First-principles data

According to revTPSS, the neutral Al_Ga defect in Al3GaP2Sb2 (No. 115) (32-atom cell, from the pure elements) (remark: doubtful: it includes the strain energy of another functional's geometry) has a formation energy of 0.01 eV.

At the HSE03 level, the Bi_Sn defect (site 2 of 2) in CSn (No. 186) (1 in 16) shows a computed widest gap near the Fermi level of 0.575 eV and a computed gap between filled and empty levels of 0.000 eV.

At the DFT (PBE) level, the neutral V_S defect (site 1 of 6) in CdS6Zn5 (No. 156) (36-atom cell, from the pure elements) shows a formation energy of 3.51 eV.

At the DFT (PBE) level, a (11-20) slab of AlGaSb2 (No. 156) (11.0 Å film) shows a mean distance to the nearest neighbour of 2.673 Å, a distance between the film's outermost nuclei of 9.262 Å and a shortest distance between two atoms of 2.645 Å.

At the MACE-MPA-0+D3(BJ) (machine-learned potential) level, HfOS (P213) shows a formation energy of -2.79 eV per atom.

According to DFT (LDA), a (0 0 1) slab of B20 CrSi (11.4 Å film) (remark: doubtful: it includes the strain energy of another functional's geometry) has a surface energy of 2.59 J/m².

According to DFT (PBE), a (0 1 0) slab of IrO5W (No. 38) (7.8 Å film) has a work function of 5.62 eV.

According to MS2, a (0 1 0) slab of Ga3InP4 (No. 8) (9.8 Å film) (remark: doubtful: it includes the strain energy of another functional's geometry) has a surface energy of 0.80 J/m².

According to DFT (PBE), a (1 1 0) slab of CsCl-type GdZn (7.7 Å film) has a surface energy of 0.95 J/m².

At the DFT (PBE) level, AlO4ScZn (No. 160) (remark: doubtful: it includes the strain energy of another functional's geometry) shows a formation energy of -2.75 eV per atom.

According to r2SCAN+D3(BJ)-ATM, a (0 1 0) slab of GeO4Si (No. 14) (8.7 Å film) has an ionization energy of 8.87 eV.

At the vdW-DF2 level, the Nb_Cr defect in CrO3 (No. 40) (1 in 8) shows a net spin moment of the cell of 1 μB and a largest spin moment on one atom of 0.641 μB.

According to DFT (PBE), the neutral H_i defect in Al5GaN6 (No. 146) (48-atom cell, from the pure elements) has a formation energy of 3.21 eV.

According to DFT (PBE), a (11-20) slab of BaPbS2 (No. 166) (8.7 Å film) (remark: doubtful: it includes the strain energy of another functional's geometry) has a surface energy of 0.44 J/m².

At the DFT (PBE) level, the neutral V_Co defect in L21 Co2CrSi (32-atom cell) shows a density of states within about 0.4 eV of the Fermi level of 0.651 states/eV per atom, a spin polarisation near the Fermi level of 82.28 %, a net spin moment of the cell of 29 μB and a largest spin moment on one atom of 2.073 μB.

According to MACE-MPA-0 (machine-learned potential), the (100) surface of InScO3 (C2/m) (11.5 Å film) has a surface energy of 0.88 J/m².

At the PBE0 level, Sc2GeSiO7 (Cm) shows a computed widest gap near the Fermi level of 7.213 eV and a computed gap between filled and empty levels of 7.213 eV.

According to GLLB-SC, a (1 1 0) slab of antifluorite Na2Te (7.8 Å film) has a computed smallest direct gap of 5.010 eV.

At the r2SCAN+SOC level, a (0 1 0) slab of C3Ge2Si6Sn (No. 8) (5.4 Å film) shows a density of states within about 0.2 eV of the Fermi level of 0.398 states/eV per atom.

According to DFT (PBEsol), Ag6Au2BiPb6Sb (No. 38) (remark: doubtful: the cell and its end members may not have kept one structure) has an energy of mixing from Ag3Pb3AuSb and Ag3Pb3AuBi in the Pmm2 structure of 2.068 meV/atom.

According to DFT (PBEsol), a (010)-oriented film of BaS2Sn (about 12 Å thick, with Ca for the outermost Ba) has an ionization energy of 4.39 eV.

At the DFT (PBE) level, the neutral V_O defect in h-BN-type MgO (32-atom cell) shows a computed widest gap near the Fermi level of 1.784 eV and a computed gap between filled and empty levels of 1.784 eV. As measured, undoped MgO (phase not stated) has a band gap of 7.8 eV (bulk value, approximate).

At the PBE+D3(BJ) level, GeS2 (No. 137) shows a volume of 21.9 Å³ per atom. Measurements on GeS2 (I-42d) find a volume of 22.88 Å³/atom (diffraction).

According to DFT (PBE), the neutral Al_Ga defect in Al3GaO6 (No. 146) (40-atom cell) has a mean outward shift of the defect site's first shell of neighbours of -0.057 Å and a largest shift of a host atom of 0.072 Å.